crystal & space group & case & experimental value & theory & remark & result \\
\hline
rhombohedral BN & - & isolated sheet, 1 ML & - & vdW-DF2 & - & energy of cleavage 0.4 J/m2 \\
Ba-Al compound BaAl4 & I4/mmm, No. 139 & (100) facet, 9.1 Å thick layer & - & PBEsol & - & workfunction 3.5 eV \\
cadmium tin oxide (CdSnO3) & C2/m, No. 12 & (001) facet, 14.1 Å thick layer & - & PBE & doubtful: it includes the strain energy of another functional's geometry & γ_surf 0.8 J/m2 \\
WIrO4 & P21/c & - & - & LDA & - & near-Fermi-level density of states (DOS, window half-width ≈ 0.4 eV) 0.481 states/eV per atom \\
Hf2CO & R-3m & - & - & PBEsol & - & bulk modulus 225 GPa \\
vacancy-ordered double perovskite Rb2SnBr6 & Fm-3m & (111) surface, 6.1 Å film & - & rSCAN & - & conduction band minimum below the vacuum level 4.6 eV \\
Hf-Au compound Hf2Au & - & (001)-oriented slab, thickness: approx. 12 Å & - & PBE & - & near-Fermi-level density of states (DOS, window half-width ≈ 0.2 eV) 1.398 states/eV per atom \\
nevskite (BiSe) & P-3m1, No. 164 & point defect Cl_Se (site 1 of 3), site fraction 1/18 & - & LDA & doubtful: it includes the strain energy of another functional's geometry & energy of substitution -0.5 eV \\
Ta2NbCo9 & P-3m1 & (0001) surface, 18.9 Å film & - & PBE & - & near-Fermi-level density of states (DOS, window half-width ≈ 0.2 eV) 1.251 states/eV per atom \\
TiSnS2Se2 & Pm, No. 6 & isolated sheet, number of layers: 2 & - & r2SCAN+D3(BJ)-ATM & - & energy of cleavage 0.3 J/m2 \\
NiAs-type PtSn & - & - & volume = 19.81 Å³/atom (diffraction) & r2SCAN & - & cell volume per atom 20 Å³ per atom \\
Mg2Y4Ni2CuAg & Amm2 & - & - & r2SCAN & doubtful: it includes the strain energy of another functional's geometry & E_form -0.3 eV per atom \\
lithium silver germanide (Li2AgGe) & Fm-3m, No. 225 & (110) facet, 8.7 Å thick layer & - & rev-vdW-DF2 & - & near-Fermi-level density of states (DOS, window half-width ≈ 0.2 eV) 0.381 states/eV per atom \\
ordered Ge0.3Si0.7 & Imm2, No. 44 & - & - & GFN1-xTB (tight binding) & - & cell volume per atom 23 Å³ per atom \\
Zr3CN2 & I4/mmm & (001) surface, 13.8 Å film & - & PBEsol & - & average distance from each atom to its closest neighbor 2.252 angstrom; height difference between the highest and lowest nuclei in the film 11.56 angstrom; minimum atomic pair distance r_min 2.171 angstrom \\
ordered In0.5Al0.5As0.5Sb0.5 (11-20) & R3m, No. 160 & 8.6 Å thick layer & - & PBE+D3(BJ) & - & conduction band minimum below the vacuum level 4.0 eV \\